DFT results

Crystal	Symmetry	Functional	Result	experiment
Al2Ge2La	P-3m1, no. 164	r2SCAN	plasma energy 4.4 eV; root mean square Fermi speed 0.69 ×10⁶ m/s; states of both spins at Fermi level 0.35 per eV per atom; electron phonon coupling lambda 0.38; transport electron phonon coupling 0.41; phonon energy below which half of the transport coupling lies 14 meV	-
Ge2LaPt	Cmcm, no. 63	r2SCAN	plasma energy (a) 5.1 eV; plasma energy (b) 3.0 eV; plasma energy (c) 4.8 eV	-
cementite-type Pd3Si	-	r2SCAN	plasma energy (a) 2.5 eV; plasma energy (b) 3.1 eV; plasma energy (c) 2.6 eV	-
MgTaRuRh	F-43m	PBEsol + spin-orbit coupling	plasma energy 1.8 eV; root mean square Fermi speed 0.44 ×10⁶ m/s; coupling weighted logarithmic mean phonon energy 19 meV; coupling weighted root mean square phonon energy 22 meV; lambda times mean square phonon energy 21 meV²; phonon energy below which half of lambda lies 20 meV	-
La2Ni2Zn	Immm, no. 71	r2SCAN	plasma energy (a) 4.0 eV; plasma energy (b) 3.4 eV; plasma energy (c) 2.6 eV	-
LaAgSb2	P4/nmm	PBEsol + spin-orbit coupling	plasma energy (a) 4.8 eV; plasma energy (c) 1.5 eV	plasma energy 5.01 eV (single crystal, in the basal plane, 295 K, reflectivity)
Ti2GeC MAX phase	P63/mmc	r2SCAN	plasma energy 4.7 eV; root mean square Fermi speed 0.51 ×10⁶ m/s; states of both spins at Fermi level 0.42 per eV per atom; electron phonon coupling lambda 0.36; transport electron phonon coupling 0.43; phonon energy below which half of the transport coupling lies 22 meV	-
Nb2Sn	I4/mmm, no. 139	PBEsol + spin-orbit coupling	plasma energy (a) 3.8 eV; plasma energy (c) 4.4 eV	-
As3La4	I-43d, no. 220	r2SCAN	plasma energy 2.2 eV; root mean square Fermi speed 0.22 ×10⁶ m/s; states of both spins at Fermi level 1.12 per eV per atom; electron phonon coupling lambda 0.89; transport electron phonon coupling 0.91; phonon energy below which half of the transport coupling lies 9.7 meV	-
NW	Cm, no. 8	PBEsol + spin-orbit coupling	plasma energy 2.2 eV; root mean square Fermi speed 0.43 ×10⁶ m/s; states of both spins at Fermi level 0.11 per eV per atom; electron phonon coupling lambda 0.14; transport electron phonon coupling 0.15; phonon energy below which half of the transport coupling lies 24 meV	-
NiTi4Zn	P4/mmm, no. 123	r2SCAN	plasma energy (a) 3.7 eV; plasma energy (c) 2.5 eV	-
In2Ir	Fddd, no. 70	PBEsol + spin-orbit coupling	plasma energy (a) 4.3 eV; plasma energy (b) 3.5 eV; plasma energy (c) 3.4 eV	-